Simulation summary

PbWSe4 [I41/a, No. 88] was studied in DFT-PBEsol, where its lowest q = 0 optical phonon frequency ν_opt (minus sign if imaginary) equals 21.13 cm^-1.

Within optB88-vdW, indium sesquioxide (In2O3) [R3m, No. 160] is found to have an average volume per atom of 14.0 Å³/atom. Experimentally, In2O3 (R-3c) has a volume of 12.61 Å³/atom (diffraction).